crystal & symmetry & system & functional & remark & result & experimental value \\
\hline
rhombohedral ordered AlP₀.₇₅As₀.₂₅ & R3m & [11̄00], [0001] shear strain component = +2.25% & MACE-MPA-0 (machine-learned potential) & - & energy relative to the unstrained cell 1.262 meV/atom; shear stress 0.847 GPa & - \\
trigonal PbSnNSb & P3m1 & - & GGA-PBE & - & volume 24.3 Å³ per atom & - \\
rhombohedral ScGaZnO₄ & R3m & at the lattice parameters of InGaZnO₄ & r²SCAN & - & mean electron mass 0.35 electron masses & - \\
trigonal MgBe₂As₂ & P3̄m1 & - & GGA-PBE & - & calculated band gap 0.39 eV & - \\
tetragonal Cs₃BrI₂ & P4/mmm & (001) biaxial strain, ε = +0.5% & GGA-PBEsol & - & hole mass (harmonic mean over directions) 1.047 m_e; energy relative to the unstrained cell 0.173 meV/atom; mean in-plane stress, positive in tension 0.147 GPa & - \\
monoclinic MnCoB₂ & P2₁/m & - & DFT-LDA & - & density of states within about 0.2 eV of the Fermi level 0.733 states/eV per atom; spin polarisation near the Fermi level -34.81 %; largest spin moment on one atom 1.391 μB & - \\
rhombohedral YSc₂Al₂N₅ & R3̄m & - & GGA-PBEsol & - & volume 10.6 Å³ per atom & - \\
tetragonal tungsten silicide & - & -3.6% [001] uniaxial strain & GGA-PBE & without LO-TO splitting & top optical phonon 492 cm⁻¹ & WSi2 (I4/mmm): highest zone-centre phonon = 450 cm⁻¹ (film, Raman scattering) \\
kyawthuite (bismuth antimonate) & C2/c & (001) biaxial strain, ε = +2% & GGA-PBEsol & - & energy relative to the unstrained cell 6.662 meV/atom; mean in-plane stress, positive in tension 4.188 GPa & - \\
TiSnS₄ & - & isolated sheet, uniaxial strain of -1.5% parallel to the shortest primitive vector & GGA-PBE & - & density of states within about 0.2 eV of the Fermi level 0.134 states/eV per atom; energy relative to the unstrained cell 1.911 meV/atom; uniaxial stress, positive in tension -0.959 N/m & - \\
trigonal Al₂NP & P3m1 & (101̄0) biaxial strain, ε = -0.75% & r²SCAN & - & volume 14.8 Å³ per atom & - \\
sulvanite-type copper tantalum selenide & - & +0.8% [111] uniaxial strain & r²SCAN & - & calculated band gap 1.78 eV & unstrained Cu3TaSe4 (P-43m): band gap = 2.43 eV (powder, optical absorption) \\
rhombohedral silver bismuthate & R3̄ & - & GGA-PBEsol & - & volume 14.4 Å³ per atom & volume = 14.81 Å³/atom (diffraction) \\
InSe & - & sheet, +1.6% uniaxial strain in its plane, at right angles to a shortest lattice vector & GGA-PBE & - & calculated smallest direct gap 1.337 eV & - \\
VNbC2 & R-3m & - & SevenNet-l3i5 (machine-learned potential) & - & energy of formation -0.45 eV per atom & - \\
rhombohedral Ta₂Nb₂C₃Si & R3m & - & MACE-MPA-0 (machine-learned potential) & - & shear modulus (Hill average) 95.20 GPa; Young's modulus (Hill average) 251.8 GPa; elastic constant C11 412.4 GPa; elastic constant C12 163.1 GPa; elastic constant C13 172.8 GPa; elastic constant C33 307.4 GPa & - \\